Simulation summary

Formula, Space group, Case, Method, Remark, Result, expt.
hexagonal Zr3ZnGa3Ge2, P-62m, -, LDA, -, density of states within about 0.2 eV of the Fermi energy 0.571 states/eV per atom, -
orthorhombic BiCuO4, Cmmm, biaxially strained by +1% in the (001) plane, HSE, -, density of states within about 0.2 eV of the Fermi energy 0.224 states/eV per atom; E(ε) − E(0) 1.893 meV/atom; average in-plane stress (σ_xx + σ_yy)/2 (tensile > 0) 2.589 GPa, -
TaCo2Al, Fm-3m, -, HSE, -, density of states within about 0.2 eV of the Fermi energy 0.150 states/eV per atom; spin polarization near the Fermi level 84.94 %; maximum spin magnetic moment on a single atom 1.374 μB, ordered moment = 0.75 μB (for Co)
NbV2B6, P6/mmm, -, rev-vdW-DF2, -, density of states within about 0.2 eV of the Fermi energy 0.428 states/eV per atom, -
Hf3C2F, P-3m1, -, HSE, -, density of states within about 0.2 eV of the Fermi energy 0.236 states/eV per atom, -
Ca2AlSi, Amm2, on the lattice of Ca2GaSi, optB88-vdW, -, density of states within about 0.2 eV of the Fermi energy 0.343 states/eV per atom; Fermi-surface average of v_F 3.906 10⁵ m/s, -
Cu2AgB, R3m, -, r²SCAN+SOC, -, density of states within about 0.2 eV of the Fermi energy 0.322 states/eV per atom, -
Ni3C, R-3c, +1% biaxial strain in the (10-10) plane, HSEsol, -, density of states within about 0.2 eV of the Fermi energy 0.365 states/eV per atom; E(ε) − E(0) 1.406 meV/atom; average in-plane stress (σ_xx + σ_yy)/2 (tensile > 0) 2.615 GPa, -
orthorhombic VW2C2, Immm, -, r²SCAN, -, density of states within about 0.2 eV of the Fermi energy 0.423 states/eV per atom, -
orthorhombic La3CuGe3, Imm2, biaxially strained by -2% in the (001) plane, r²SCAN, -, density of states within about 0.2 eV of the Fermi energy 0.747 states/eV per atom; E(ε) − E(0) 8.815 meV/atom; average in-plane stress (σ_xx + σ_yy)/2 (tensile > 0) -2.939 GPa, -
cubic trinickel aluminide, Fm-3m, -, WC, -, density of states within about 0.2 eV of the Fermi energy 0.734 states/eV per atom; Fermi-surface average of v_F 2.935 10⁵ m/s, -
tetragonal HfCuAg, I4mm, constrained to the HfAuAg lattice, HSE12s, -, density of states within about 0.2 eV of the Fermi energy 0.411 states/eV per atom; Fermi-surface average of v_F 2.067 10⁵ m/s, -
tetragonal Zr4CuAg, P4/mmm, -, LDA, -, density of states within about 0.2 eV of the Fermi energy 0.703 states/eV per atom, -
tetragonal YCo2SiSb, I4mm, -, rev-vdW-DF2, -, density of states within about 0.2 eV of the Fermi energy 0.717 states/eV per atom; spin polarization near the Fermi level 33.52 %; maximum spin magnetic moment on a single atom 0.446 μB, -
orthorhombic La2CuAl, Pmm2, -, LDA, -, density of states within about 0.2 eV of the Fermi energy 0.721 states/eV per atom; Fermi-surface average of v_F 3.041 10⁵ m/s, -
MgAuCuGa, F-43m, -, LDA (VWN), -, density of states within about 0.2 eV of the Fermi energy 0.233 states/eV per atom; Fermi-surface average of v_F 11.99 10⁵ m/s, -
hexagonal Ti3Ir2CoAl3, P-62m, -, r²SCAN+rVV10, -, density of states within about 0.2 eV of the Fermi energy 0.425 states/eV per atom; spin polarization near the Fermi level 13.28 %; maximum spin magnetic moment on a single atom 0.704 μB, -
orthorhombic YScSi2, Amm2, -, LDA, -, density of states within about 0.2 eV of the Fermi energy 0.570 states/eV per atom; Fermi-surface average of v_F 3.967 10⁵ m/s, -
tetragonal CeCoGe3, I4mm, uniaxial strain ε = +0.5% along [100], r²SCAN-L, -, density of states within about 0.2 eV of the Fermi energy 1.280 states/eV per atom, -
orthorhombic TaIrNi, Imm2, -, LDA, -, density of states within about 0.2 eV of the Fermi energy 0.576 states/eV per atom; Fermi-surface average of v_F 3.314 10⁵ m/s, -
tetragonal TiZr2Zn3, P4/mmm, -, GGA-PBEsol, -, density of states within about 0.2 eV of the Fermi energy 0.330 states/eV per atom; G_H 52.44 GPa; Hill-averaged Young's modulus 137.4 GPa; c11 153.5 GPa; c12 100.6 GPa; c13 106.0 GPa, -
hexagonal Zr2PtPdSi2, P-6m2, -, mBEEF, doubtful: it relaxed to a cell whose proportions differ from the given one's by over 8%, density of states within about 0.2 eV of the Fermi energy 0.567 states/eV per atom, -
Ta2GaC MAX phase, -, biaxially strained by -1.2% in the (0001) plane, HSE, -, density of states within about 0.2 eV of the Fermi energy 0.293 states/eV per atom; E(ε) − E(0) 4.601 meV/atom; average in-plane stress (σ_xx + σ_yy)/2 (tensile > 0) -4.486 GPa, -
cubic Ir7Al, Fm-3m, -, LDA, -, density of states within about 0.2 eV of the Fermi energy 0.781 states/eV per atom, -
cubic Rh2ZnAl, Fm-3m, -, HSEsol, -, density of states within about 0.2 eV of the Fermi energy 0.206 states/eV per atom; Fermi-surface average of v_F 10.53 10⁵ m/s, -
trigonal InB2P2Sb, P3m1, -, PBEsol+D3(BJ), -, density of states within about 0.2 eV of the Fermi energy 0.198 states/eV per atom, -
orthorhombic Ta3NbW2Cu2, Pmm2, -, OFR2, -, density of states within about 0.2 eV of the Fermi energy 0.870 states/eV per atom, -
tetragonal Zr2Al, I4/mcm, -, HSE, -, density of states within about 0.2 eV of the Fermi energy 0.822 states/eV per atom, -
CdPdAu6, I4/mmm, -, LDA (VWN), -, density of states within about 0.2 eV of the Fermi energy 0.355 states/eV per atom, -
orthorhombic ZnY3N, Pmmm, constrained to the MgY3N lattice, r²SCAN, -, density of states within about 0.2 eV of the Fermi energy 0.657 states/eV per atom; ħω_p (directional average) 2.892 eV; direction-averaged ρλ 23.18 10⁻¹⁶ Ω m², -
orthorhombic TiMoGe2Si2, Amm2, uniaxial strain ε = +1% along [001], r²SCAN, -, density of states within about 0.2 eV of the Fermi energy 0.397 states/eV per atom; E(ε) − E(0) 1.356 meV/atom; applied uniaxial stress (σ > 0 for tension) 3.059 GPa, -
VMoIrAu, Pmmm, on the lattice of VMoIrRh, HSE, -, density of states within about 0.2 eV of the Fermi energy 0.453 states/eV per atom; Fermi-surface average of v_F 5.134 10⁵ m/s, -